Computed values

With HSEsol, we obtain for BeHgS$_{2}$ [P-4m2] a calculated band gap E$_{g}$ of 2.10 eV.
Calculations on rutile-type ruthenium oxide (-0.5% [001] uniaxial strain) with WC yield a calculated band gap E$_{g}$ of 0.00 eV. When unstrained RuO2 (P42/mnm) is measured, the band gap is 0 eV (a metal, no gap).
With SCAN, we obtain for zinc-blende InP [F-43m] (-0.5% uniaxial strain along [111]) a calculated band gap E$_{g}$ of 0.99 eV. In experiments on unstrained InP (F-43m), the band gap is 1.3 eV (300 K).
With LDA (VWN), we obtain for YRu$_{2}$Si$_{2}$ [I4/mmm] a calculated band gap E$_{g}$ of 0.00 eV.
With PBEsol0, we obtain for rock salt lithium fluoride ((111) biaxial strain, ε = -1%) a calculated band gap E$_{g}$ of 12.23 eV. In experiments on unstrained LiF (Fm-3m), the band gap is 14.0 eV (approximate value).
With DFT (PBE), we obtain for 6H-carborundum [P6$_{3}$mc] ((11-20) biaxial strain, ε = +2.4%) a calculated band gap E$_{g}$ of 1.76 eV. Experiment gives unstrained SiC (6H, P63mc) a band gap of 2.86 eV (298 K, indirect).
Calculations on antifluorite disodium selenide ((110) biaxial strain, ε = +2%) with WC yield a calculated band gap E$_{g}$ of 1.85 eV.
Calculations on antifluorite disodium telluride (at p = 3 GPa) with GLLB-SC yield a calculated band gap E$_{g}$ of 4.86 eV.
Calculations on BaPbSe2 [P4/mmm] with HSE06 hybrid DFT yield a calculated band gap E$_{g}$ of 1.58 eV.
Calculations on cadmium metastannate [R-3] (lattice fixed to that of CdTiO$_{3}$) with DFT (PBEsol) yield a calculated band gap E$_{g}$ of 1.64 eV. Experimentally, unstrained CdSnO3 (ilmenite, R-3) has a band gap of 3.07 eV.
With GW (G₀W₀@PBE), we obtain for c-elemental silicon a calculated band gap E$_{g}$ of 1.07 eV. In experiments on it, the band gap is 1.1 eV (diamond structure, 0 K).
Calculations on fcc calcium metal ([001], [110] shear strain component = +1.5%) with DFT (PBEsol) yield a calculated band gap E$_{g}$ of 0.00 eV. Measurements on unstrained Ca (Fm-3m) find a band gap of 0 eV (a metal, no gap).
Calculations on antifluorite dilithium telluride [Fm-3m] (-1.2% [111] uniaxial strain) with GLLB-SC yield a calculated band gap E$_{g}$ of 4.18 eV.
Calculations on ordered Ga$_{0.5}$Al$_{0.5}$N [P3m1] with GW (G₀W₀@PBE) yield a calculated band gap E$_{g}$ of 4.28 eV.
With HSEsol, we obtain for zinc blende boron monophosphide a calculated band gap E$_{g}$ of 1.91 eV. In experiments on it, the band gap is 2.0 eV (298 K).
Calculations on GaScInN$_{3}$ [I4mm] with DFT (PBEsol) yield a calculated band gap E$_{g}$ of 0.85 eV.